Computed values

We ran PBEsol on Bi4CoFe4 (#87) and found that its formation energy is 0.2 eV/atom.
When KO3Br (P21/m) is calculated with AM05, the formation energy is -0.6 eV/atom. As measured, KO3Br (R3m) has a formation enthalpy of -360.2 kJ/mol, or -0.7466 eV/atom (298 K).
We ran OFR2 on Ba2Pt4GeSb3 (P-4m2) (remark: doubtful: it includes the strain energy of another functional's geometry) and found that its formation energy is -0.8 eV/atom.
We ran SevenNet-l3i5 (machine-learned potential) on Cl6GeK2 (#87) and found that its formation energy is -1.4 eV/atom.
We ran PBEsol on BiIrNiSbSr (#129) and found that its formation energy is -0.4 eV/atom.
When A15 Mo3Si (#223) is calculated with PBEsol, the formation energy is -0.4 eV/atom. Measurements on it find a formation enthalpy of -116.4 kJ/mol, or -0.3016 eV/atom (298 K, Knudsen effusion).
We ran PBEsol on Ba2HgMoO6 (#87) and found that its formation energy is -2.2 eV/atom.
We ran rMS-RPBEl on AlEuIn2Mn (#123) (remark: doubtful) and found that its formation energy is -0.1 eV/atom.
When Ba2S2Se2Sn (#11) is calculated with r2SCAN, the formation energy is -1.6 eV/atom.
We ran LAK on Al2CS (#166) (remark: doubtful: it includes the strain energy of another functional's geometry) and found that its formation energy is -0.4 eV/atom.
We ran PBEsol on C6Hf2Nb7 (#1) and found that its formation energy is -0.7 eV/atom.
When 1T-NbSe2 (#164) is calculated with MACE-MPA-0 (machine-learned potential) (remark: doubtful: it includes the strain energy of another functional's geometry), the formation energy is -0.8 eV/atom.
We ran r2SCAN on V3W2C2N3 (R3m) and found that its formation energy is -0.5 eV/atom.
When AlSb5Y4 (#87) is calculated with HSE06 (remark: doubtful: it includes the strain energy of another functional's geometry), the formation energy is -1.0 eV/atom.
When Ag2S4SnZn (#111) (P-42m ordering, 33% unlike pairs) is calculated with r2SCAN, the formation energy is -0.3 eV/atom.
We ran MACE-MPA-0 (machine-learned potential) on GeSi4C (P3m1) (remark: doubtful: it includes the strain energy of another functional's geometry) and found that its formation energy is 0.4 eV/atom.
When CHf3N2 (#12) (C2/m ordering, 50% unlike pairs) is calculated with LDA (remark: doubtful: it includes the strain energy of another functional's geometry), the formation energy is -1.8 eV/atom.
We ran vdW-DF-C09 on CaO3Pt (#194) (remark: doubtful: it includes the strain energy of another functional's geometry) and found that its formation energy is -1.6 eV/atom.
When HgN2 (#12) is calculated with RPA@r2SCAN, the formation energy is 0.1 eV/atom.
When C2V2Zr (#166) is calculated with RPA@r2SCAN, the formation energy is -0.6 eV/atom.
We ran r2SCAN on Cu2MnNiTe4 (#111) and found that its formation energy is -0.2 eV/atom.
When La2NbO6Sr (#148) is calculated with PBEsol, the formation energy is -3.1 eV/atom.
We ran AM05 on Al6BP6Sb (#160) (remark: doubtful: it includes the strain energy of another functional's geometry) and found that its formation energy is -0.3 eV/atom.
When Ba2Cd4CuIr (#38) is calculated with SOGGA (remark: doubtful: it includes the strain energy of another functional's geometry), the formation energy is -0.1 eV/atom.